formula  space group  functional  mean atomic volume [Å³/atom]  experiment
thortveitite-type indium digermanate  #12  MACE-MPA-0 (machine-learned potential)  13.5  volume = 12.73 Å³/atom (300 K, diffraction)